Compound	Symmetry	Theory	Calculated E_gap [eV]	measured
orthorhombic BaIn2Se2S2	Cccm	HSE06	3.0	-
cubic Ag6Cu6Sb4TeSe12	I-43m	HSE06	0.0	-
layered perovskite Li2SrTa2O7	I4/mmm	GW (G0W0@r2SCAN)	4.2	band gap = 3.9 eV (powder, diffuse reflectance)
orthorhombic Pd3RhO6	Cmmm	HSE06	0.0	-
orthorhombic Sr2AgNpS5	Cmc2_1	HSE06	0.8	-
monoclinic Sr2LaTaO6	C2/m	HSE06	5.1	-
orthorhombic CuAlSeS	I2_12_12_1	HSE06	2.6	-
hexagonal K3ReF8	P6_3mc	HSE06	3.7	-
Ni2GeSi	P21/m	HSE06	0.0	-
monoclinic Ba2PtBi2	C2/m	HSE06	0.0	-
monoclinic Rb2InNpBr6	P2_1/c	r2SCAN+rVV10	1.8	-
marcasite iron ditelluride	Pnnm	HSE06	1.1	band gap = 0.92 eV (marcasite, polycrystal, thermal gap, from data above 600 K)
monoclinic vanadyl molybdate (VMoO5)	Cm	HSE06	2.4	VMoO5 (P4/n): band gap = 1.6 eV (photoacoustic spectroscopy)
B	P42/nnm	HSE06	0.0	B (phase not stated): band gap = 1.55 eV (298 K)
tetragonal La2FeRuAs2O2	P-4m2	HSE06	0.0	-
monoclinic Rb3Na2US6	C2/m	r2SCAN+rVV10	0.0	-
monoclinic BaNiN3	C2/m	r2SCAN	0.6	-
triclinic C22H28Br2N4O2PdS2	P-1	HSE06	3.2	-
CrV2Cl6	P-1	r2SCAN+U+rVV10	1.5	-
gamma-manganese selenide	-	HSE06	3.3	MnSe (P63mc): band gap = 3.5 eV (nanostructure, optical gap)
orthorhombic Tl2BaCeCl8	Pmmm	r2SCAN+rVV10	0.4	-
10M martensite Ni2MnGa	C2/m	r2SCAN	0.0	Ni2MnGa (phase not stated): band gap = 0 eV (metallic, no gap)
trigonal SrCaMgBr6	P-31c	HSE06	5.5	-
monoclinic KNp3O9	Pm	HSE06	1.9	-
monoclinic gadolinium iodate (Gd(IO3)3)	P2_1/c	HSE06	4.9	-
triclinic Co3Al2Si3	P-1	r2SCAN	0.0	-
tetragonal Pd4PtIn5	P4/mmm	r2SCAN	0.0	-
orthorhombic Rb2PtRh2S4	Fmmm	r2SCAN	0.0	-
monoclinic RbTlNpSe3	P2_1/m	HSE06	1.7	-
hexagonal CePuH2Cl4	P-6m2	HSE06	3.4	-
NaCrU2O8	Cmmm	HSE06	3.0	-
rhombohedral Ba2Be2PuO6	R-3m	r2SCAN	1.1	-